Simulation summary

formula	symmetry	system	method	remark	result	expt.
LaHfNO2	Imma	-	r2SCAN meta-GGA	-	volume per atom 13.9 Å³ per atom	-
Sr<sub>2</sub>Zn<sub>4</sub>TlIn	R-3m, rhombohedral	-	PBE+D3	-	volume per atom 23.3 Å³ per atom	-
Ta<sub>3</sub>V<sub>3</sub>GaGe	R3, rhombohedral	at 10 gigapascals	DFT (PBEsol)	-	change in cell volume -4.625 %	-
Ru<sub>2</sub>Ni<sub>5</sub>Ge<sub>2</sub>Si<sub>2</sub>	P3m1, trigonal	-	DFT-LDA	doubtful: it includes the strain energy of another functional's geometry	heat of formation -0.31 eV/atom	-
ordered HfTa<sub>0.5</sub>Nb<sub>0.5</sub>C<sub>2</sub>	C2/m, monoclinic	under biaxial strain of -1.5% in the (001) plane	DFT (PBE)	-	DOS within ~0.2 eV of E<sub>F</sub> 0.289 states/eV per atom; elastic strain energy 10.96 meV atom⁻¹; average in-plane stress (tensile positive) -10.12 GPa	-
BN	Fmm2, orthorhombic	-	DFT-LDA	-	volume per atom 8.6 Å³ per atom	BN (F-43m): volume 5.91 Å³/atom (diffraction)
Mn<sub>2</sub>Co<sub>4</sub>SiSb	R-3m, rhombohedral	-	PET-OMat-S (machine-learned potential)	-	heat of formation -0.25 eV/atom	-
LaAl<sub>2</sub>GaO<sub>6</sub>	R3, rhombohedral	in the InAl<sub>2</sub>GaO<sub>6</sub> lattice	MACE-MPA-0 (machine-learned potential)	without LO-TO splitting	highest optical phonon frequency at Γ 790 cm^-1	-
YAl<sub>3</sub>O<sub>6</sub>	R3, rhombohedral	uniaxially strained by +1.6% along [0001]	r2SCAN meta-GGA	-	electron effective mass m* 0.46 m_0	-
rutile VO2	P42/mnm	-	DFT-LDA	-	volume per atom 9.3 Å³ per atom	volume 9.77 Å³/atom (diffraction)
InGaAlAs<sub>3</sub>	Pmm2, orthorhombic	-	DFT (PBEsol)	-	hole conductivity effective mass (directional harmonic mean) 0.093 m_0	-
ordered Ge<sub>0.3125</sub>Si<sub>0.6875</sub>	Pm, monoclinic	under biaxial strain of -1% in the (010) plane	r2SCAN0	-	calculated minimum vertical band gap 1.499 eV	-
CsSnI<sub>2</sub>Br	Imma, orthorhombic	Imma ordering	SevenNet-0+D3(BJ) (machine-learned potential)	-	heat of formation -1.32 eV/atom	-
KBiTe<sub>2</sub>	R-3m, rhombohedral	under biaxial strain of +1.6% in the (0001) plane	r2SCAN meta-GGA	without LO-TO splitting	highest optical phonon frequency at Γ 124 cm^-1	-
GeSi7	P-4m2	-	HSE06@PBE	-	calculated VBM–CBM gap 1.08 eV	-
Ni<sub>2</sub>CuAl<sub>2</sub>	P3m1, trigonal	-	EAM (force field)	-	bulk modulus 100 GPa	-
NiCrS2Br2	-	sheet	DFT (PBEsol)	-	average nearest-neighbor distance ⟨d<sub>NN</sub>⟩ 2.333 angstrom; out-of-plane distance between the outermost atoms 5.420 angstrom; unit-cell edge length a 3.399 angstrom; cell length b 4.635 angstrom; mean Ni-site bond distance (CN = 6) 2.324 angstrom	-
Th<sub>3</sub>Si<sub>2</sub>	P4/mbm, tetragonal	under biaxial strain of +1% in the (100) plane	DFT (PBEsol)	-	lowest zone-center optical phonon frequency (negative if imaginary) 63.80 cm^-1	-
CaCu5-type LaCo<sub>5</sub>	-	under biaxial strain of -1% in the (0001) plane	SevenNet-l3i5 (machine-learned potential)	-	elastic strain energy 1.471 meV atom⁻¹; average in-plane stress (tensile positive) -1.642 GPa	-
Ag<sub>2</sub>Cu<sub>3</sub>AuSn<sub>2</sub>	Pm, monoclinic	-	r2SCAN meta-GGA	-	DOS within ~0.2 eV of E<sub>F</sub> 0.247 states/eV per atom	-
SnCuO<sub>2</sub>	P4/nmm, tetragonal	-	rev-vdW-DF2	-	D<sub>calc</sub> 6.069 g/cm^3; average nearest-neighbor distance ⟨d<sub>NN</sub>⟩ 2.025 angstrom; unit-cell edge length a 3.827 angstrom; unit-cell parameter c 8.005 angstrom; mean Cu-site bond distance (CN = 4) 1.955 angstrom	-
monoclinic HfO<sub>2</sub>	-	-	r2SCAN meta-GGA	-	relative energy (fluorite-type polymorph taken as zero) -83.71 meV atom⁻¹	-
K<sub>2</sub>PtF<sub>6</sub>	P-3m1, trigonal	-	DFT (PBEsol)	doubtful	hole conductivity effective mass (directional harmonic mean) 4.500 m_0	-
NbFeP	Pnma, orthorhombic	-	DFT (PBE)	-	volume per atom 12.9 Å³ per atom	-
TiOsTe	F-43m, cubic	-	DFT (PBEsol)	-	bulk modulus 176 GPa	-
Dion–Jacobson layered perovskite CsLaNb<sub>2</sub>O<sub>7</sub>	-	-	PW91	doubtful: it includes the strain energy of another functional's geometry	heat of formation -2.92 eV/atom	-
Ge3Sn	P-4m2	-	DFT (PBE)	-	Debye temperature from elastic wave velocities 280.9 K	-
MnNiS<sub>2</sub>	R-3m, rhombohedral	-	vdW-DF-cx	-	calculated VBM–CBM gap 0.00 eV	-
Mg<sub>5</sub>ZnSe<sub>6</sub>	R3, rhombohedral	-	DFT-LDA	-	electron effective mass m* 0.15 m_0	-
Na<sub>2</sub>HfMoO<sub>6</sub>	R3, rhombohedral	uniaxially strained by +1.5% along [1-100], zero transverse strain	DFT (PBEsol)	-	average nearest-neighbor distance ⟨d<sub>NN</sub>⟩ 2.028 angstrom; d<sub>min</sub>(Na–first shell) 2.424 angstrom; distance from sodium to the furthest atom in its first coordination sphere 2.459 angstrom	-
Ag<sub>2</sub>ZnPbS<sub>4</sub>	I-42m, tetragonal	under biaxial strain of -1.2% in the (100) plane	SevenNet-l3i5 (machine-learned potential)	-	volume per atom 24.1 Å³ per atom	-
ordered Sr<sub>0.5</sub>Ba<sub>0.5</sub>TiO<sub>3</sub>	P4/mmm, tetragonal	-	DFT (PBE)	-	D<sub>calc</sub> 5.474 g/cm^3; average nearest-neighbor distance ⟨d<sub>NN</sub>⟩ 2.154 angstrom; unit-cell edge length a 5.636 angstrom; unit-cell parameter c 3.979 angstrom; mean Ba-site bond distance (CN = 4) 2.818 angstrom	-